Simulation summary

According to DFT-PBEsol, Ru$_2$GeSi in Pmn2$_1$ has a volume per atom of 13.9 Å³ per atom.

According to PBEsol0, Mg$_3$ZnSSe$_3$ in R3m has a calculated band gap E$_g$ of 3.73 eV.

At the DFT-r2SCAN level, Sr$_2$Pd$_4$As$_2$SbP in P4mm (+1.6% isotropic strain within the (100) plane) shows a c of 10.67 Å, a ρ$_{calc}$ of 7.256 g cm⁻³, a mean nearest-neighbor separation of 2.691 Å, a shortest center-to-vertex distance in the Sb coordination polyhedron of 2.664 Å, a longest Sb–X distance (X = first-shell neighbor) of 2.790 Å and an out-of-plane strain ε$_⊥$ for the (100) orientation of -1.228 %.

At the PET-OMAD-S (machine-learned potential) level, W6PtAl in Pm-3 shows a polycrystalline longitudinal sound velocity of 5.022 km/s, a polycrystalline shear wave velocity of 2.714 km/s and an elastic Debye temperature θ$_D$ of 362.9 K.

According to DFT (LDA), SnGeS$_2$Se$_2$ in Pm (uniaxially strained by +1.6% along [001]) (remark: without LO-TO splitting) has an ω$_{max}$(Γ) of 328 cm^-1.

According to r2SCAN+D3(BJ)-ATM, HfTiO$_4$ in Pmc2$_1$ has a ⟨ε$_∞$⟩ of 3.438 and a n$_∞$ (orientational average) of 1.854. When HfTiO4 (orthorhombic, Pbcn) is measured, the refractive index is 2.2 (film, at 550 nm, annealed, XPS Hf:Ti 0.38:0.62).

At the PBE+D3(BJ) level, 6H-CdI2 in P-3m1 shows a calculated minimum direct band gap of 2.298 eV. Experiment gives CdI2 (P63mc) a smallest direct gap of 3.8 eV (at an unstated temperature, by optical reflectivity, on a single crystal).

According to DFT-r2SCAN, HfGeO$_4$ in P-4m2 (P = 3 GPa) has a volume per atom of 10.3 Å³ per atom. Measurements on HfGeO4 (I41/a) at ambient pressure find a volume of 10.34 Å³/atom (diffraction).

According to MACE-MPA-0 (machine-learned potential), Sr2Pd2Zn in C2/c has a volume per atom of 24.7 Å³ per atom.

According to PET-OMat-S (machine-learned potential), Ru$_2$CoNiAl$_4$ in R-3m (uniaxially strained by +2.4% along [0001]) has an E(ε) − E(0) of 6.145 meV per atom and a uniaxial stress (+ tensile, − compressive) of 6.261 GPa.

According to DFT-PBEsol, MoCo3 in P-6m2 has a heat of formation of 0.17 eV per atom. As measured, MoCo3 (P63/mmc) has a formation enthalpy of -21.2 kJ/mol (298 K, solid-electrolyte emf data).

At the PBE+U level, AgFeVF$_6$ in P4$_2$nm shows a net magnetic moment μ of 0.67 Bohr magnetons per atom.

According to DFT-PBEsol, Cd$_2$Mg$_6$S$_7$Se in Cm has a CBM effective mass of 0.22 mₑ.

According to PET-OMAD-S (machine-learned potential), a two-dimensional crystal of GaSe (ε$_{xx}$ = +1.5%, other strain components zero, x ∥ shortest lattice vector) has an E(ε) − E(0) of 1.407 meV per atom and a uniaxial stress (tension positive) of 0.982 N/m.

According to PBE+D3, zinc-blende GaP in F-43m has a harmonic mean of the directional hole effective masses of 0.206 mₑ. In the lab, it shows a hole mass of 0.67 m_e (sphalerite).

At the PW91 level, Mg$_4$ZnO$_5$ in R-3m (remark: doubtful: it includes the strain energy of another functional's geometry) shows a heat of formation of -2.53 eV per atom.